| Crystal | Symmetry | System | Method | Remark | Result | measured |
|---|---|---|---|---|---|---|
| Be₂S₃Se₂Zn₃ | R3m, #160 | - | WC | without LO-TO splitting | top optical phonon 581 cm-1 | - |
| ordered Sc₀.₂₅In₀.₇₅N | Pm3̄m, #221 | uniaxially strained by +2.4% along [111] | DFT (PBE) | - | theoretical band gap 0.00 eV | - |
| Cl₆Cs₂GePb | P4/mmm, #123 | - | PET-OMat-S (machine-learned potential) | - | elastic constant C44 6.78 GPa | - |
| Cd2SnO4 | Pbam | - | DFT (PBE) | - | lattice constant a 5.662 Å; lattice constant b 10.13 Å; lattice constant c 3.248 Å; density 7.265 g/cm³; mean distance to the nearest neighbour 2.162 Å; shortest distance from Sn to another atom 2.085 Å | a = 5.546, b = 9.888, c = 3.193 Å (diffraction, on the paper's own axes) |
| strontium aluminum tantalate | P4/mmm, #123 | - | r2SCAN meta-GGA | doubtful | mean electron mass 0.43 m_e | - |
| AsPPbSi | R3m, #160 | at 8 gigapascals | r2SCAN+rVV10 | - | mean Fermi velocity 11.22 10⁵ m/s | - |
| ordered PbSe₀.₂₅S₀.₇₅ | Pm3̄m, #221 | ε_biax = +1.2% in the (001) plane | DFT (PBE) | - | density 7.316 g/cm³; mean distance to the nearest neighbour 3.024 Å; shortest distance from Se to its first shell of neighbours 3.024 Å; longest distance from Se to its first shell of neighbours 3.069 Å; strain normal to the (001) plane -0.260 % | - |
| As₃B₃N₈ | Pm, #6 | - | DFT (PBE) | - | volume 10.0 Å³/atom | - |
| Ga₂KNaO₄ | P1, #1 | - | WC | - | mean electron mass 0.30 m_e | - |
| ordered Cd₀.₈Hg₀.₂Se | Imm2, #44 | - | Stillinger-Weber (force field) | without LO-TO splitting | top optical phonon 256 cm-1 | - |
| Mn₂NiO₈P₂ | P2₁/c, #14 | - | PBE+U | - | net moment 0.61 μB/atom | - |
| Ag₇Cd | Cmmm, #65 | ε_biax = +2% in the (010) plane | GFN1-xTB (tight binding) | - | energy relative to the unstrained cell 3.332 meV/atom; mean in-plane stress, positive in tension 1.332 GPa | - |
| CoCuFe₂ | P2/m, #10 | ε_biax = +3.6% in the (001) plane | CHGNet 0.3.0 (machine-learned potential) | - | energy relative to the unstrained cell 19.85 meV/atom; mean in-plane stress, positive in tension 7.162 GPa | - |
| magnesium titanate | C2/m, #12 | ε_biax = +3% in the (001) plane | revTPSS | doubtful | mean electron mass 4.31 m_e | - |
| CoNiPt₂Si₄ | Pm, #6 | - | SevenNet-0 (machine-learned potential) | - | bulk modulus 170 GPa | - |
| Al₈CuNi₆Pt | Pmmm, #47 | - | PET-OMat-S (machine-learned potential) | - | lowest optical phonon at the zone centre (negative if imaginary) 73.89 cm⁻¹ | - |